First-principles data

SrLaFe2O6 in P4/mmm, spins alternating (001) planes by DFT-PBE → mean atomic volume 11.8 Å^3/atom
wurtzite AlAs in P6_3mc by DFT-PBE (remark: without LO-TO splitting) → maximum zone-center phonon frequency (no LO-TO splitting) 349 1/cm [measured: AlAs (zinc blende, F-43m): highest zone-centre phonon = 363 cm⁻¹ (Raman)]
Mo2Co2NiSi4 in P3m1, +1.5% biaxial strain in the (0001) plane by DFT-PBEsol → mean atomic volume 13.7 Å^3/atom
AgIn in P4/mmm, +3% biaxial strain in the (110) plane by DFT-r2SCAN → strain along the (110) plane normal -3.458 %
corundum-type In2O3 in R-3c, +3% biaxial strain in the (0001) plane by DFT-PBEsol → strain along the (0001) plane normal -3.079 %
TiSi2O6 in C222, on the lattice of GeSi2O6 by DFT (LDA) → mean nearest-neighbor separation 1.618 Å, average nearest-neighbor distance at the 4-coordinate Ti site 1.764 Å
ordered Ta0.2Nb0.8N in C2/m by BLYP (remark: doubtful: it includes the strain energy of another functional's geometry) → formation energy from the elements -0.88 eV atom⁻¹
Pb3CdSeTe3 in Amm2, +3.6% shear strain between [010] and [100] by DFT-PBEsol → hole effective mass (harmonic mean over directions) 0.092 m₀, strain energy E_s 1.689 meV/atom, shear stress 0.476 GPa